Computed values

crystal & symmetry & case & experiment & functional & remark & result \\
\hline
Co$_{4}$OF$_{6}$ & Ccce & - & - & PBE+U & - & lattice constant a 9.872 Å; b 9.898 Å; c-axis lattice parameter 5.004 Å \\
SiSn & P$\bar{6}$m2 & - & - & PBEsol & doubtful: the gap is so narrow that the bands may be crossed or inverted & computed minimum vertical band gap 0.113 eV \\
Mg$_{3}$ZnF$_{8}$ & Imm2 & - & - & PBE & - & cell volume per atom 12 Å3/atom \\
Hf$_{3}$Zr$_{2}$C$_{5}$ & C2/m & [001] axis strained uniaxially by +1.6% & - & PBE & - & d$_{max}$ from C to its first coordination shell 2.357 Å; mean transverse strain ε$_{trans}$ -0.331 % \\
ZrTe$_{5}$ & - & nanosheet & - & LDA & doubtful & E$_{vac}$ − E$_{F}$ 4.7 eV \\
CsLuC2O6 & C2/c & at 20 GPa & - & PBEsol & - & frequency of the lowest Γ-point optical mode (negative values denote imaginary frequencies) 41.16 cm^-1; mean electronic dielectric constant ε$_{∞}$ 3.467; mean long-wavelength refractive index 1.862 \\
LuGaAl$_{2}$O$_{6}$ & R3 & - & - & PBE & - & Hill-averaged shear modulus G$_{H}$ 87.93 GPa; Hill Young's modulus E$_{H}$ 227.3 GPa; second-order elastic constant C$_{11}$ 343.6 GPa; second-order elastic constant C$_{12}$ 153.3 GPa; second-order elastic constant C$_{13}$ 95.15 GPa \\
In2GaAlO6 & Cm & +2% biaxial strain in the (001) plane & - & PBE & - & total energy per atom referenced to zero strain 5.158 meV/atom; mean in-plane stress σ$_{∥}$ (positive = tensile) 3.651 GPa \\
Al$_{2}$PAs & R3m & - & - & PBE & - & formation energy from the elements -0.6 eV/atom \\
Zn2GaAl3O8 & R-3m & - & - & PBEsol & - & m$_{e}$* 0.32 m₀ \\
CuInO$_{2}$ & P6$_{3}$/mmc & - & CuInO2 (R-3m): volume = 13.60 Å³/atom (diffraction) & LDA & - & cell volume per atom 13 Å3/atom \\
TiAl$_{2}$ & Fm$\bar{3}$m & in the PtAl$_{2}$ lattice & - & EAM (force field) & - & frequency of the lowest Γ-point optical mode (negative values denote imaginary frequencies) 274.5 cm^-1 \\
Cs2LiGaCl6 & R-3m & on the lattice of Cs2LiScCl6 & - & PBE & - & m$_{e}$* 0.75 m₀ \\
KF & Fm-3m & - & band gap = 11.0 eV (NaCl structure, approximate value) & GW (G0W0@LDA) & - & computed bandgap energy 10.2 eV \\
gamma-InSe & R3m & +0.8% uniaxial strain along [11-20] & - & PET-OMat-S+D3(BJ) (machine-learned potential) & - & cell volume per atom 29 Å3/atom \\
CuAu-ordered Ga$_{2}$PAs & - & - & Ga2PAs (alloy, F-43m): band gap = 2.0 eV (300 K) & HSE03 & - & computed bandgap energy 1.7 eV \\
T′-Pr2CuO4 & I4/mmm & +0.8% biaxial strain in the (001) plane & unstrained Pr2CuO4 (I4/mmm): volume = 13.69 Å³/atom (diffraction) & PET-OMat-S (machine-learned potential) & - & cell volume per atom 14 Å3/atom \\
PdCo$_{2}$Ni & P2$_{1}$/m & - & - & PBE & - & near-Fermi-level density of states (DOS, window half-width ≈ 0.2 eV) 0.939 states/eV per atom; spin polarisation of the electronic states near the Fermi level -67.45 %; largest local magnetic moment (spin contribution) 1.792 Bohr magnetons \\
CdZnS2 & P3m1 & -3% biaxial strain in the (11-20) plane & - & PBE & - & computed minimum vertical band gap 1.485 eV \\
MnSnO$_{3}$ & R3c & -1.5% isotropic strain within the (0001) plane & unstrained MnSnO3 (R-3): volume = 12.02 Å³/atom (diffraction) & PBEsol & - & cell volume per atom 12 Å3/atom \\
Ba$_{2}$TiTaO$_{6}$ & P4/mmm & - & - & PBE & - & theoretical density 7.343 g/cm^3; mean NN distance 2.184 Å; lattice constant a 4.073 Å; c-axis lattice parameter 8.172 Å; ⟨d⟩ from the Ti site to its 6 NNs 2.048 Å \\
In$_{4}$Ga$_{3}$P$_{7}$ & R3m & - & - & PBE & - & cell volume per atom 24 Å3/atom \\
3C-SiC & - & -1% isotropic strain within the (001) plane & - & MACE-MPA-0+D3(BJ) (machine-learned potential) & - & total energy per atom referenced to zero strain 2.390 meV/atom; mean in-plane stress σ$_{∥}$ (positive = tensile) -3.760 GPa \\
B2 RuTa & Pm-3m & - & - & PBEsol & without LO-TO splitting & top zone-centre optical mode 143 cm^-1 \\
ScVAs$_{2}$ & R$\bar{3}$m & +1.6% (0001) biaxial strain, out-of-plane dimension fixed & - & PBE & - & near-Fermi-level density of states (DOS, window half-width ≈ 0.2 eV) 0.907 states/eV per atom; average v$_{F}$ 2.048 10⁵ m/s; spin polarisation of the electronic states near the Fermi level 80.61 %; largest local magnetic moment (spin contribution) 1.929 Bohr magnetons \\
CuAu-ordered InGaSb$_{2}$ & P$\bar{4}$m2 & [100] axis strained uniaxially by -1.6% & - & PET-OMat-S (machine-learned potential) & without LO-TO splitting & top zone-centre optical mode 194 cm^-1 \\
Li$_{4}$SnO$_{4}$ & I4/m & - & - & PBEsol & - & theoretical density 3.503 g/cm^3; mean NN distance 1.952 Å; lattice constant a 7.648 Å; c-axis lattice parameter 3.411 Å; ⟨d⟩ from the Sn site to its 4 NNs 1.998 Å \\
Pb$_{3}$In$_{2}$O$_{5}$F$_{2}$ & I4/mmm & - & - & PBE & doubtful & frequency of the lowest Γ-point optical mode (negative values denote imaginary frequencies) -149.6 cm^-1 \\
TiSnAs$_{2}$S$_{2}$ & Imm2 & - & - & optB88-vdW & doubtful: it includes the strain energy of another functional's geometry & formation energy from the elements -0.5 eV/atom \\
TeSe5 & C2 & -1.2% biaxial strain in the (001) plane & - & PBE+D3(BJ) & - & cell volume per atom 25 Å3/atom \\
Ca$_{2}$Mn$_{2}$N & P4/mmm & - & - & HSE06 & doubtful: differences from other cells or methods may come from unequal k-meshes, smearings or other settings & largest local magnetic moment (spin contribution) 4.447 Bohr magnetons \\
TaMo$_{2}$N$_{3}$ & P6$_{3}$/mmc & - & - & PBEsol & - & theoretical density 11.39 g/cm^3; mean NN distance 2.176 Å; lattice constant a 2.857 Å; c-axis lattice parameter 17.11 Å \\